Simulation summary

Crystal & Symmetry & System & Method & Remark & Result & experiment \\
\hline
In6TeSSe4 & Cm & - & SevenNet-l3i5+D3(BJ) (machine-learned potential) & - & G$_{VRH}$ 12.75 GPa; modulus of elasticity (Hill average) 32.76 GPa & - \\
InS & - & two-dimensional crystal, lattice parameters set to InSe values & HSEsol & - & calculated band gap 2.10 eV & - \\
NbHfN$_{2}$ & P$\bar{3}$m1, no. 164 & - & PBEsol & - & cell volume per atom 10.9 Å³ per atom & - \\
hexagonal La$_{2}$O$_{3}$ & P$\bar{3}$m1, no. 164 & -3% biaxial strain parallel to (0001) & PBEsol & - & cell volume per atom 15.6 Å³ per atom & unstrained La2O3 (Ia-3): volume 18.62 Å³/atom (diffraction) \\
Bi$_{4}$Au$_{4}$Hf$_{2}$SrBa & R3m, no. 160 & - & PET-OMat-S (machine-learned potential) & - & formation enthalpy -0.36 eV per atom & - \\
NdCuO$_{2}$ & I4$_{1}$/amd, no. 141 & - & MACE-MPA-0 (machine-learned potential) & without LO-TO splitting & ω$_{max}$(Γ) 479 cm-1 & - \\
cubic Cu$_{3}$As & - & -2.25% [001] uniaxial strain, lateral dimensions fixed & LDA & - & near-Fermi-level density of states (DOS, window half-width ≈ 0.4 eV) 0.238 states/eV per atom; elastic strain energy 4.221 meV/atom; uniaxial stress σ (positive in tension) -4.346 GPa & - \\
β-NbNO & - & - & HSE06@PBE & - & calculated band gap 3.09 eV & NbNO (P21/c): band gap 2.1 eV (film) \\
ScN & P6$_{3}$/mmc, no. 194 & -1.5% biaxial strain parallel to (0001) & PBE & - & CBM effective mass 0.36 m_e & - \\
NiMnF$_{4}$ & Cmmm, no. 65 & - & RPBE & doubtful: it includes the strain energy of another functional's geometry & formation enthalpy -1.97 eV per atom & - \\
Ti$_{3}$ZrO$_{8}$ & Cmmm, no. 65 & +3% [100]/[010] shear strain & LDA & - & hole effective mass (harmonic mean over directions) 2.786 m_e; elastic strain energy 1.242 meV/atom; shearing stress (τ) 1.218 GPa & - \\
PbCdW$_{6}$Se$_{6}$ & P$\bar{6}$, no. 174 & - & GFN1-xTB (tight binding) & - & calculated band gap 0.00 eV & - \\